Task: estimate the PET-OMAD-S+D3(BJ) (machine-learned potential) result for In2Al3P5 [Imm2].
Answer: bulk elastic modulus 80 GPa

Task: estimate the DFT-PBEsol result for monoclinic Pb₂ZrGeN₄ [Cm].
Answer: calculated E_gap 1.7 eV

Q: What does DFT-r2SCAN give for TaVNb2O10 [Cm] (at 5 GPa)?
A: The volume per atom is 13 A^3/atom.

Q: What does GFN1-xTB (tight binding) give for W2SSe3 [P2/m] (-1% biaxial strain in the (001) plane)?
A: The E_strain is 2.459 meV/atom and the mean in-plane stress (negative in compression) is -2.191 GPa.

Q: What does PW91 give for 2H-silicon?
A: The bulk elastic modulus is 89 GPa.
In experiments on Si (cubic diamond, Fd-3m), the bulk modulus is 98 GPa (298 K).

Q: What does GFN1-xTB (tight binding) give for trigonal In₂AlP₂As [P3m1]?
A: The volume per atom is 25 A^3/atom.

Task: estimate the DFT-r2SCAN result for Sr2ScNbO6 [P4/mmm].
Answer: formation energy per atom -3.4 eV per atom

Task: estimate the MACE-MPA-0+D3(BJ) (machine-learned potential) result for tetragonal ZrGeO₄ (zirconium germanate) [P-42₁m] (remark: without LO-TO splitting).
Answer: maximum zone-center phonon frequency (no LO-TO splitting) 767 cm⁻¹
In the lab, ZrGeO4 (I41/a) shows a highest zone-centre phonon of 802 cm⁻¹ (powder, Raman spectroscopy).

Task: estimate the PBE+D3(BJ) result for monoclinic Bi₂SeTe₂ [C2/m].
Answer: volume per atom 31 A^3/atom

Task: estimate the MACE-MPA-0+D3(BJ) (machine-learned potential) result for rhombohedral ZnGeN₂ (zinc germanium nitride) [R3m] (uniaxially strained by +2% along [0001]).
Answer: E_strain 4.116 meV/atom and uniaxial normal stress (compression negative) 5.630 GPa

Q: What does DFT-PBE give for orthorhombic GaAl₆PAs₆ [Imm2] (remark: doubtful)?
A: The electron effective mass m* is 0.36 m₀.

Q: What does DFT-PBE give for monoclinic ZrTiO₄ (zirconium titanate) [Pc]?
A: The ε_s is 29.
Measurements on ZrTiO4 (Pbcn) find a static permittivity of 42 (ceramic, at 7 GHz).

Task: estimate the DFT-PBEsol result for MgZnO2 [P3m1] (+1.5% biaxial strain in the (0001) plane).
Answer: ε_⊥ (normal to the (0001) plane) -1.907 %

Q: What does rVV10 give for orthorhombic SnGeTe₂ [Pmn2₁] (biaxially strained by +1.6% in the (010) plane)?
A: The lattice parameter a is 4.467 angstrom, the unit cell dimension b is 12.16 angstrom, the lattice parameter c is 4.829 angstrom, the density is 5.655 g/cm³, the mean nearest-neighbour distance is 2.910 angstrom and the smallest first-neighbour distance of tellurium is 2.806 angstrom.

Q: What does MACE-MPA-0 (machine-learned potential) give for rhombohedral TiBiFe₂O₆ [R3] (uniaxially strained by -2.4% along [0001])?
A: The volume per atom is 12 A^3/atom.

Q: What does rev-vdW-DF2 give for trigonal SnGeS₄ [P-3m1]?
A: The electron effective mass m* is 0.39 m₀.

Task: estimate the PET-OMat-S (machine-learned potential) result for IrCoNi2Si4 [Pm] (remark: without LO-TO splitting).
Answer: maximum zone-center phonon frequency (no LO-TO splitting) 439 cm⁻¹

Task: estimate the SevenNet-l3i5 (machine-learned potential) result for monoclinic SnHfSiO₆ [P2] (external pressure of 4.5 GPa).
Answer: volume per atom 19 A^3/atom

Q: What does PET-OMAD-S (machine-learned potential) give for α-tungsten trioxide [P4/nmm]?
A: The Hill-averaged shear modulus G_H is 94.71 GPa, the VRH Young's modulus is 240.2 GPa, the elastic constant C11 is 332.7 GPa, the elastic constant C12 is 194.9 GPa, the elastic constant C13 is 92.58 GPa and the elastic constant C33 is 213.8 GPa.

Task: estimate the PET-OMat-S+D3(BJ) (machine-learned potential) result for trigonal Cd₂BeSeTe₂ [P3m1].
Answer: volume per atom 28 A^3/atom

Q: What does MACE-MPA-0+D3(BJ) (machine-learned potential) give for W2S3Te [Imm2]?
A: The volume per atom is 20 A^3/atom.

Q: What does PET-MAD-S 1.6 (machine-learned potential) give for rhombohedral Bi₂P₂Se₃ [R-3m] (remark: doubtful: it relaxed to a cell whose proportions differ from the given one's by over 8%)?
A: The lowest Γ-point phonon frequency excluding acoustic modes (imaginary reported as negative) is -155.5 cm⁻¹.

Q: What does DFT-PBE give for NiCuAl3 [P-3m1] (on the lattice of PtCuAl3)?
A: The mean nearest-neighbour distance is 2.511 angstrom and the average distance from the Ni site to its 11 nearest neighbors is 2.648 angstrom.

Task: estimate the WC result for rhombohedral BiAlO₃ [R-3c] (remark: doubtful: it includes the strain energy of another functional's geometry).
Answer: formation energy per atom -2.1 eV per atom

Task: estimate the DFT (LDA) result for monoclinic Fe₂CoCu [P2/m].
Answer: net magnetization 1.6 μB per atom

Task: estimate the DFT-PBEsol result for orthorhombic Co₂NiCu [Pmm2] (biaxially strained by -3.6% in the (001) plane).
Answer: volume per atom 10 A^3/atom

Task: estimate the DFT-r2SCAN result for tetragonal NaNbO3 [P4/mbm].
Answer: energy relative to the Cmcm phase 5.50 meV/atom

Q: What does MACE-MPA-0 (machine-learned potential) give for Ti3Co3Ge2Si [P-62m] (remark: without LO-TO splitting)?
A: The maximum zone-center phonon frequency (no LO-TO splitting) is 401 cm⁻¹.

Task: estimate the DFT-r2SCAN result for tetragonal GaAlP₂ [P-4m2] (remark: doubtful: it includes the strain energy of another functional's geometry).
Answer: formation energy per atom -0.6 eV per atom

Task: estimate the PET-MAD-S 1.6 (machine-learned potential) result for L10 TiGa (biaxially strained by -1.2% in the (001) plane).
Answer: volume per atom 15 A^3/atom

Q: What does PET-OMat-S (machine-learned potential) give for orthorhombic Fe₂CoPt [Pmmm] (remark: doubtful: it relaxed to a cell whose proportions differ from the given one's by over 8%)?
A: The Hill-averaged shear modulus G_H is 55.41 GPa, the VRH Young's modulus is 151.1 GPa, the polycrystalline Poisson's ratio ν (Hill average) is 0.363, the longitudinal acoustic velocity (polycrystalline average) is 4.658 km s⁻¹, the isotropic aggregate V_S is 2.157 km s⁻¹ and the θ_D^el is 309.6 K.

Q: What does DFT-PBE give for rhombohedral HgB₂ZrO₆ [R-3]?
A: The density is 5.788 g/cm³, the mean nearest-neighbour distance is 1.565 angstrom, the lattice parameter a is 5.019 angstrom, the lattice parameter c is 16.16 angstrom and the average distance from the Hg site to its 6 nearest neighbors is 2.453 angstrom.